BaFe2Se3 (Pnma): calculated and measured properties

### Band gap
| source | value | notes |
|---|---|---|
| PBE0 | 2.68 eV | calculated |
| HSE06 | 1.97 eV | calculated |
| revPBE+D3 | 0.46 eV | calculated |
| vdW-DF2 | 0.46 eV | calculated |
| vdW-DF3-opt2 | 0.00 eV | calculated |
| PBE | 0.51 eV | calculated |
| B3LYP | 2.32 eV | calculated |
| HSE06+D3 | 1.97 eV | calculated |
| LDA | 0.00 eV | calculated |
| r2SCAN | 0.97 eV | calculated |
| r²SCAN+D4 | 1.05 eV | calculated |
| r²SCANh | 1.91 eV | calculated |
| PBEsol | 0.00 eV | calculated |
| AM05 | 0.00 eV | calculated |
| lab | 0.25 eV | single crystal, 300 K, optical conductivity onset from reflectivity |

### Volume
| source | value | notes |
|---|---|---|
| HSE06+D3 | 24.23 Å³/atom | calculated |
| vdW-DF3-opt2 | 23.13 Å³/atom | calculated |
| PBE0 | 25.99 Å³/atom | calculated |
| PBE+U | 27.43 Å³/atom | calculated |
| rVV10 | 24.54 Å³/atom | calculated |
| optB86b-vdW | 23.36 Å³/atom | calculated |
| PBE | 25.16 Å³/atom | calculated |
| r2SCAN | 25.4 Å³/atom | calculated |
| LDA | 20.73 Å³/atom | calculated |
| BLYP | 27.85 Å³/atom | calculated |
| r²SCANh | 25.7 Å³/atom | calculated |
| PBEsol | 22.43 Å³/atom | calculated |
| revPBE+D3 | 23.38 Å³/atom | calculated |
| HSE06 | 26.05 Å³/atom | calculated |
| lab | 25.21 Å³/atom | 300 K, diffraction |
| lab | 24.50 Å³/atom | 5 K, diffraction |

### Debye temperature
| source | value | notes |
|---|---|---|
| r²SCAN+rVV10 | 218 K | calculated |
| PBE+D3 | 215 K | calculated |
| r²SCAN+D4 | 212 K | calculated |
| PBEsol | 213 K | calculated |
| BLYP | 148 K | calculated |
| RPBE | 152 K | calculated |
| vdW-DF2 | 177 K | calculated |
| revPBE+D3 | 218 K | calculated |
| PBE+U | 158 K | calculated |
| LDA | 249 K | calculated |
| revPBE | 159 K | calculated |
| BEEF-vdW | 185 K | calculated |
| r2SCAN | 204 K | calculated |
| PBE | 187 K | calculated |
| lab | 205 K | orthorhombic, double chains of edge-sharing FeSe4 tetrahedra, single crystal, calorimetric, heat capacity |
| lab | 183 K | polycrystal, calorimetric, T^3 term of a T^3 + T^5 fit to low-temperature heat capacity |
| lab | 435 K | powder, from Debye-model fit to temperature dependence of 57Fe centre shift, Mössbauer centre shift |